{"formula": "YRuO3", "sg": "Pnma", "case": "(010) in-plane biaxial strain of +2.4%", "measured": "YRuO3 (Pnma): a = 5.825, b = 7.554, c = 5.209 Å (300 K, synchrotron X-ray powder refinement, on the paper's own axes)", "xc": "PBEsol", "lattice constant a [Å]": 5.958, "lattice constant b [Å]": 7.330, "lattice constant c [Å]": 5.241, "density [g/cm³]": 6.906, "mean distance to the nearest neighbour [Å]": 2.083, "shortest distance from Ru to its first shell of neighbours [Å]": 1.997}
{"formula": "MgZnSe2", "sg": "P-4m2", "xc": "PET-OMAD-S (machine-learned potential)", "mean lattice thermal conductivity at 300 K [W/(m K)]": 11.72, "lattice thermal conductivity across the c axis at 300 K [W/(m K)]": 12.28, "lattice thermal conductivity along the c axis at 300 K [W/(m K)]": 10.62, "mean lattice thermal conductivity at 300 K with a single isotope of each element [W/(m K)]": 12.24}
{"formula": "B2 CoGa", "sg": "Pm-3m", "xc": "optPBE-vdW", "remark": "without LO-TO splitting", "top optical phonon [cm-1]": 223}
{"formula": "Hf3N4", "sg": "C2/m", "xc": "r2SCAN", "energy relative to the I-43d structure [meV/atom]": -85.87}
{"formula": "InSe", "sg": "C2/m", "case": "-3% uniaxial strain along [001]", "xc": "vdW-DF2", "volume [Å³/atom]": 31.9}
{"formula": "WV2S5Te", "sg": "Cm", "xc": "r²SCAN+D3(BJ)", "density of states within about 0.2 eV of the Fermi level [states/eV per atom]": 0.321, "spin polarisation near the Fermi level [%]": -30.86, "largest spin moment on one atom [μB]": 0.889}
{"formula": "NaLi2YP2", "sg": "P-3m1", "case": "using the NaLi2YAs2 cell parameters", "xc": "r2SCAN", "mean distance to the nearest neighbour [Å]": 2.660, "mean distance from the P site to its 3 nearest neighbours [Å]": 2.536}
{"formula": "CoBiS", "sg": "Pmn21", "xc": "PBEsol", "remark": "without LO-TO splitting", "top optical phonon [cm-1]": 345}